Simulation summary

With r²SCAN, we obtain for ScCuGe in P6̄2m, #189 a density of 6.23 g/cm³, an energy above competing phases of -72 meV/atom, a cohesive energy of 4.64 eV/atom and a states at Fermi level of 0.15 per eV per atom.
Calculations on ScPdGa₄ in Cmcm, #63 with r²SCAN yield a shear modulus of 37.8 GPa and a Young's modulus of 101 GPa.
Calculations on PbAl2S4 in I422 with DD-r2SCANH with spin-orbit coupling yield a calculated band gap of 2.62 eV.
With GGA-PBE, we obtain for RbEuGdF6 in P-6 a largest atomic moment of 6.70 μB, a magnetisation of 0.00 T and a size of the spin polarisation at Fermi level of 0.0 %.
Experimentally, ZrTiF6 (Fm-3m) has a volume of 17.29 Å³/atom (diffraction). Calculations on ZrTiF₆ in Fm3̄m, #225 with HSE yield a volume of 17.6 Å³ per atom.
With r²SCAN, we obtain for K₂GdAlTe₄ in I4̄2m, #121 a magnetic moment of 0.88 μB per atom.
Calculations on Cs₂KFeF₆ double perovskite with r2SCAN+U yield a lowest optical vibration at Γ of 65 cm⁻¹ and a highest vibration at Γ, without the longitudinal shift of 514 cm⁻¹.
With r²SCAN, we obtain for KInZrS₄ in P2₁/m, #11 a magnetic moment of 0.00 μB per atom.
With r²SCAN, we obtain for Sr2CoReO6 in I4/m a density of 7.04 g/cm³, an energy above competing phases of -16 meV/atom and a cohesive energy of 5.63 eV/atom.
Calculations on BaP₄ in P4₂/nmc, #137 with r2SCAN+rVV10 yield a density of 2.88 g/cm³, an energy above competing phases of 119 meV/atom and a cohesive energy of 3.86 eV/atom.
With r2SCAN+rVV10, we obtain for RbNiO2 in C2/m a shear modulus of 17 GPa and a Young's modulus of 45 GPa.
Calculations on LaSbTe in P4/nmm, #129 with rev-vdW-DF2 yield a volume of 30.9 Å³ per atom.
Calculations on Cs2AgMoF6 in Fm-3m with r2SCAN+U yield a formation energy of -2.65 eV per atom.
Calculations on ZnCoW2O8 in P2 with r2SCAN+U yield a volume of 11.0 Å³ per atom.
With r2SCAN+rVV10, we obtain for CsAlGe₂O₆ in I4₁/a, #88 a volume of 16.8 Å³ per atom.
With GGA-PBE, we obtain for La2InGe2 in P4/mbm a magnetic moment of 0.00 μB per atom.
Calculations on Mn₂GeSe₄ olivine with r²SCAN yield a magnetic moment of 0.00 μB per atom.
Calculations on Sr₂SnI₆ in P3̄m1, #164 with r2SCAN+rVV10 yield a formation energy of -1.45 eV per atom.
As measured, Cu2ZnSnSe4 (I-4) has a formation enthalpy of -391.91 kJ/mol (298 K, calorimetry from elements). With HSE, we obtain for kesterite-type CZTSe a formation energy of -0.53 eV per atom.
With r²SCAN, we obtain for Pt2Sn4Bi3 in R-3m a magnetic moment of 0.00 μB per atom.
Calculations on BaRh3In2 in P6mm (no spin) with r²SCAN yield a formation energy of -0.44 eV per atom.
With HSE, we obtain for Pd₆As₂Se₁₁ in P1, #1 a calculated band gap of 1.62 eV.
Calculations on CoNiSi in P6̄2m, #189 with GGA-PBE yield a volume of 11.3 Å³ per atom.
With r²SCAN, we obtain for GdRhC₆ in R3̄m, #166 a volume of 11.7 Å³ per atom.